Computed values

SrBe2(PO4)2 (P-3, No. 147) was studied in DFT (r2SCAN), where its average volume per atom equals 12 Å^3/atom.

Within DFT (r2SCAN), CuTaS2 (P6_3/mmc, No. 194) is found to have a magnetic moment of 0.0 Bohr magnetons per atom.

Within r2SCAN+U, MnFeOF3 (P-42_1m, No. 113) is found to have a formation energy from the elements of -2.5 eV per atom.

Within hybrid DFT (HSE06), Ni2SiS4 (P4/nmm, No. 129) is found to have a theoretical direct band gap of 2.30 eV.

Within r2SCAN+D4, AgCuCl4 (P-1, No. 2) is found to have a formation energy from the elements of -0.7 eV per atom.

Within DFT (r2SCAN), FePt3H (Pm-3m) is found to have a ρ of 17.16 g/cm^3, an energy relative to competing phases of 158 meV/atom, an E_coh of 4.89 eV per atom and a density of states at the Fermi level of 0.44 per eV per atom.

Zn2SeS (P-4m2) was studied in r2SCAN+rVV10, where its magnetic moment equals 0.0 Bohr magnetons per atom.

La2NBr3 (Ibam) was studied in DFT (r2SCAN), where its theoretical band gap equals 3.4 eV.

GdPt2Sn (P6_3/mmc, No. 194) was studied in r2SCAN+rVV10 (remark: the magnetic order is undecided), where its largest site-resolved magnetic moment equals 7.06 μ_B, its μ_0M_s equals 1.04 T, its spin polarization ratio at the Fermi energy (absolute value) equals 5 % and its energy advantage of parallel spin alignment over the best alternative arrangement equals 1 meV per magnetic atom.

MnPd2 (Immm, No. 71) was studied in DFT (r2SCAN), where its largest site-resolved magnetic moment equals 4.12 μ_B, its μ_0M_s equals 0.00 T, its spin polarization ratio at the Fermi energy (absolute value) equals 0.0 % and its energy advantage of parallel spin alignment over the best alternative arrangement equals -121.6 meV per magnetic atom. As measured, MnPd2 (orthorhombic, Pnma) has an ordered moment of 4 μB (powder, for Mn, sample with 32 at% Mn, neutron diffraction).

LiMnO2 (P2_1/c, No. 14) was studied in DFT (r2SCAN), where its average volume per atom equals 9 Å^3/atom. As measured, LiMnO2 (Pmmn) has a volume of 9.23 Å³/atom (diffraction).

Within r2SCAN, harmonic, half-Heusler HfIrSb (F-43m) is found to have a frequency of the lowest-lying optic mode at the Brillouin-zone centre (r²SCAN, imaginary taken as negative) of 163 cm⁻¹, a max. phonon frequency at q = 0 (r2SCAN, without NAC) of 175 cm⁻¹, a softest cell-doubling zone-boundary phonon in r2SCAN (imaginary frequencies given as negative) of 86 cm⁻¹, a largest imaginary phonon frequency (r2SCAN, given as negative, 0 if none) of 0 cm⁻¹, a highest frequency in the r²SCAN phonon dispersion of 207 cm⁻¹ and a ⟨ωph⟩ (r2SCAN) of 144 cm⁻¹.

LiEuAlF6 (F-43m, No. 216) was studied in r2SCAN+rVV10, where its ρ equals 4.65 g/cm^3, its energy relative to competing phases equals 25 meV/atom and its E_coh equals 5.28 eV per atom.

Within r2SCAN+rVV10, Li2HfAs2 (P-3m1, No. 164) is found to have a magnetic moment of 0.0 Bohr magnetons per atom.

Within an optimally tuned hybrid (PBE-based), spinel MgIn2Se4 is found to have a tuned fraction of short-range exact exchange of 28.5 % and a quadratic spread of the Wannier function used to tune the functional of 2.81 Å².

Within derived from G0W0 with the Bethe-Salpeter equation (from r2SCAN), LiLa2VO6 (R-3, No. 148) is found to have a theoretical distance of the optical gap E_opt from 2.1 eV of 0.37 eV.

Within r2SCAN+rVV10, LaRhSe (P2_13, No. 198) is found to have a theoretical direct band gap of 0.54 eV.

MoGaB (Cmcm, No. 63) was studied in DFT (r2SCAN), where its average volume per atom equals 12 Å^3/atom.

AgMn2GaSe4 (Pmn21) was studied in r2SCAN+rVV10, where its largest site-resolved magnetic moment equals 4.22 μ_B, its μ_0M_s equals 0.00 T and its energy advantage of parallel spin alignment over the best alternative arrangement equals -80 meV per magnetic atom.

Within hybrid DFT (HSE06), Ca2Zr3O8 (R-3m, No. 166) is found to have a theoretical direct band gap of 5.66 eV, a ρ of 4.28 g/cm^3 and an energy relative to competing phases of 53 meV/atom.

Mg2IrSn (F-43m, No. 216) was studied in DFT-PBE, where its ρ equals 8.38 g/cm^3, its energy relative to competing phases equals 109 meV/atom, its E_coh equals 3.59 eV per atom and its density of states at the Fermi level equals 0.37 per eV per atom.

Within PBEsol+DMFT at 1200 K, CoSiF6 (R-3, No. 148) (double counting: following, kelvin: 1200) is found to have a DMFT magnetic-ion character of the band-edge states (lesser of the two edge values, 0 if there is no gap or a broad band defines it) of 97 %.

Mn2I3Cl (C2) was studied in r2SCAN+U+rVV10, where its average volume per atom equals 36 Å^3/atom.

Zr2BS (R-3m, No. 166) was studied in DFT (r2SCAN), where its magnetic moment equals 0.0 Bohr magnetons per atom.

TlIO4 (I41/a) was studied in hybrid DFT (HSE06), where its theoretical direct band gap equals 3.87 eV, its ρ equals 5.58 g/cm^3 and its energy relative to competing phases equals 120 meV/atom.

Na3NbO4 (P2/c, No. 13) (no spin) was studied in DFT (r2SCAN), where its ρ equals 3.90 g/cm^3 and its E_coh equals 5.06 eV per atom. Measurements on Na3NbO4 (form A, monoclinic, C2/m) find a density of 3.84 g/cm³ (X-ray density, Z = 8, X-ray powder diffraction).

Within DFT-PBE, TbMgCu (P-62m) is found to have a formation energy from the elements of -0.2 eV per atom.

Within DFT-PBE, BaOsPdAs2 (I4/mmm, No. 139) is found to have a magnetic moment of 0.0 Bohr magnetons per atom.

Rb2AgVCl6 (C2/m, No. 12) was studied in r2SCAN+rVV10 (remark: the magnetic order is undecided), where its largest site-resolved magnetic moment equals 1.74 μ_B, its μ_0M_s equals 0.09 T and its energy advantage of parallel spin alignment over the best alternative arrangement equals 0.0 meV per magnetic atom.

Within DFT (r2SCAN), RbSbB2O6 (Pmn2_1, No. 31) is found to have an average volume per atom of 13 Å^3/atom. Experiment gives RbSbB2O6 (Cc) a volume of 12.67 Å³/atom (293 K, diffraction).

Within DFT-PBE, AgVO3 (I-4) is found to have a ρ of 3.07 g/cm^3, an energy relative to competing phases of 24 meV/atom and an E_coh of 5.13 eV per atom. In experiments on AgVO3 (orthorhombic), the density is 5200 kg/m³, or 5.2 g/cm³.

Within DFT (r2SCAN), Cr2Ga3 (P4/m, No. 83) is found to have a formation energy from the elements of 0.0 eV per atom.